Crystal  Symmetry  Case  Theory  Remark  Result  measured
ZnTe (zinc telluride)  F$\bar{4}$3m  +2% equibiaxial strain in (001)  GW (G0W0 from PBEsol)  -  calculated minimum direct energy gap 2.025 eV  unstrained ZnTe (F-43m): band gap 2.39 eV (2 K)
Lu$_4$Ti$_3$O$_{12}$ (lutetium titanium oxide)  R$\bar{3}$  -  SevenNet-0+D3(BJ) (machine-learned potential)  -  G$_H$ 86.07 GPa; aggregate Young's modulus Y (VRH) 218.1 GPa; elastic stiffness coefficient c$_{11}$ 347.9 GPa; elastic stiffness coefficient c$_{12}$ 171.3 GPa; elastic stiffness coefficient c$_{13}$ 103.0 GPa; elastic stiffness coefficient c$_{33}$ 142.5 GPa  -
Au$_2$BiSbS$_4$  Cc  uniaxially strained by +1.5% along [001], zero transverse strain  PBE  doubtful  conduction-band effective mass 0.86 m_0  -
InB7P8  P-6m2  -  PBE+D3(BJ)  doubtful: the gap is so narrow that the bands may be crossed or inverted  calculated electronic band gap 0.04 eV  -
ordered Si$_{0.5}$Ge$_{2.5}$N$_4$  I$\bar{4}$  -1% equibiaxial strain in (001)  PBE  -  cell length a 6.762 Å; lattice parameter c 6.841 Å; density ρ 5.343 g/cm³; mean NN distance 1.815 Å; minimum first-shell coordination distance d$_{min}$ of Ge 1.844 Å; maximum first-shell bond length around germanium 1.874 Å  -
NdS  Fm-3m  -  LDA (VWN)  -  calculated electronic band gap 0.00 eV  band gap 0 eV (NaCl type, a metal, no gap)
MoWO5  I4mm  at 9 GPa  rev-vdW-DF2+U  -  DOS within ~0.2 eV of E$_F$ 0.420 states/eV per atom  -
ordered Mg$_{0.5}$Zn$_{0.25}$Hg$_{0.25}$S$_{0.25}$Te$_{0.75}$  Pmm2  -0.5% equibiaxial strain in (001)  LDA  -  harmonic mean of the directional hole effective masses 0.514 m_0  -
GeBi$_3$SbTe$_7$  P3m1  -1.2% equibiaxial strain in (0001)  r2SCAN+rVV10  -  V/N 32.8 Å^3/atom  -
ZrMoN$_2$ (zirconium molybdenum nitride)  R$\bar{3}$m  -1.5% equibiaxial strain in (10$\bar{1}$0)  PBE  -  strain perpendicular to the (10$\bar{1}$0) plane 1.846 %  -
ZrHfO4  Pmc21  -  PBEsol  -  calculated minimum direct energy gap 4.404 eV  -
ordered Ge$_{0.5}$Si$_{0.5}$C  P$\bar{6}$m2  -  rev-vdW-DF2  -  calculated minimum direct energy gap 0.603 eV  -
InBSeF$_4$  F$\bar{4}$3m  -  PBE  -  formation energy -1.95 eV per atom  -
ordered Zr$_{0.5}$Ti$_{0.5}$N  P$\bar{3}$m1  in the ZrMoN$_2$ lattice  PBEsol  -  DOS within ~0.2 eV of E$_F$ 0.525 states/eV per atom; mean Fermi velocity ⟨v$_F$⟩ 3.844 10⁵ m/s  -
Ga3P2Sb  P3m1  -  revTPSS  -  DOS within ~0.2 eV of E$_F$ 0.026 states/eV per atom  -
Zr$_5$SiN$_8$  F$\bar{4}$3m  -  PBE  -  harmonic mean of the directional hole effective masses 0.751 m_0; G$_H$ 79.17 GPa; aggregate Young's modulus Y (VRH) 210.9 GPa; elastic stiffness coefficient c$_{44}$ 70.54 GPa; isotropic aggregate V$_S$ 3.791 km s⁻¹  -